Q: What does mBEEF give for SrCd2O3 [P-3m1]?
A: The volume per atom is 14.6 A^3/atom.

Q: What does LDA give for ordered Hf0.5Ti1.5Pd [P4mm]?
A: The volume per atom is 15.9 A^3/atom.

Q: What does SCAN give for AgAl5 [Pmmm]?
A: The volume per atom is 16.2 A^3/atom.

Q: What does rev-vdW-DF2 give for WTi5Sb2 [P-4m2]?
A: The volume per atom is 17.4 A^3/atom.

Q: What does rVV10 give for Zn2SiGeSe6 [R3]?
A: The volume per atom is 23.1 A^3/atom.

Q: What does PET-OMAD-S (machine-learned potential) give for Sr2Ca2Pb2P2BiSb [Cm]?
A: The volume per atom is 31.0 A^3/atom.

Task: estimate the r2SCAN result for tungsten diboride [R-3m].
Answer: volume per atom 9.1 A^3/atom
Experimentally, WB2 (P6/mmm) has a volume of 8.03 Å³/atom (diffraction).

Q: What does r2SCAN give for thallium phosphide [I4/m] (under an applied pressure of 1 GPa)?
A: The volume per atom is 26.1 A^3/atom.